Calculated properties

formula & functional & volume [A^3/atom] & observed \\
\hline
rock-salt TaC & DFT-r2SCAN & 11.1 & volume = 11.04 Å³/atom (diffraction) \\